At the r2SCAN level, Ti₂Cd₇B₂ [P6̄m2, #187] shows a bulk modulus B0 of 65 GPa.

When MnS (alabandite, Fm-3m) is measured, the bulk modulus is 81 GPa (XRD under pressure). At the PBE level, zinc-blende MnS shows a bulk modulus B0 of 54 GPa.

At the r2SCAN level, In₂Ti₃TeO₁₂ [P2, #3] shows a bulk modulus B0 of 176 GPa.

At the r²SCAN+rVV10 level, RbTe [P-62m] shows a bulk modulus B0 of 14 GPa.

According to r2SCAN, Mn6Sn2B [P-3m1] has a bulk modulus B0 of 75 GPa.

At the r²SCAN+rVV10 level, Tl₂PbCdTe₄ [I4̄2m, #121] shows a bulk modulus B0 of 26 GPa.

According to r2SCAN, LaPdZn [P-62m] has a bulk modulus B0 of 78 GPa.

At the r2SCAN level, LaYIr₄ [F4̄3m, #216] shows a bulk modulus B0 of 198 GPa.

According to r²SCAN+rVV10, Rb₂HgBr₄ [P2₁/m, #11] has a bulk modulus B0 of 12 GPa.

According to r2SCAN, L12 MgAg3 [Pm-3m] has a bulk modulus B0 of 88 GPa.

At the r2SCAN level, ZrIn₂ [I4₁/amd, #141] shows a bulk modulus B0 of 91 GPa.

At the r²SCAN+rVV10 level, SrThZn₄Si₄ [P4/mmm, #123] shows a bulk modulus B0 of 78 GPa.

According to r2SCAN, AuSiP [R3m, #160] has a bulk modulus B0 of 88 GPa.

At the r2SCAN level, GdFeNi₅Si₄ [Amm2, #38] shows a bulk modulus B0 of 172 GPa.

Experiment gives CrVO4 (Cmcm) a bulk modulus of 63 GPa (orthorhombic CrVO4-type (phase III), 300 K, high-pressure powder XRD). According to r2SCAN, orthorhombic CrVO₄ has a bulk modulus B0 of 109 GPa.

Experiment gives MgAl2O4 (Pnma) a bulk modulus of 213 GPa (calcium ferrite type, pressure derivative fixed to 4). According to r2SCAN, calcium ferrite-type MgAl2O4 [Pnma] has a bulk modulus B0 of 216 GPa.

According to r²SCAN+rVV10, P8Cl [C2/m] has a bulk modulus B0 of 30 GPa.

At the r2SCAN level, ScZrP [Pnma, #62] shows a bulk modulus B0 of 108 GPa.

At the r2SCAN level, Li3Ta2S4Cl [R-3m] shows a bulk modulus B0 of 80 GPa.

According to r2SCAN, Ti₂Cu₂In [P4/mbm, #127] (no spin) has a bulk modulus B0 of 132 GPa.

At the PBE level, Zn2AlSi2N5 [C2221] shows a bulk modulus B0 of 196 GPa.

According to r2SCAN, MgTiN₂ [I4₁/amd, #141] (no spin) has a bulk modulus B0 of 231 GPa.

At the r2SCAN level, Na₂ZnH₄ [P4̄2₁c, #114] shows a bulk modulus B0 of 19 GPa.

According to r2SCAN, NaCaAu₂Si₂ [P6̄m2, #187] (no spin) has a bulk modulus B0 of 76 GPa.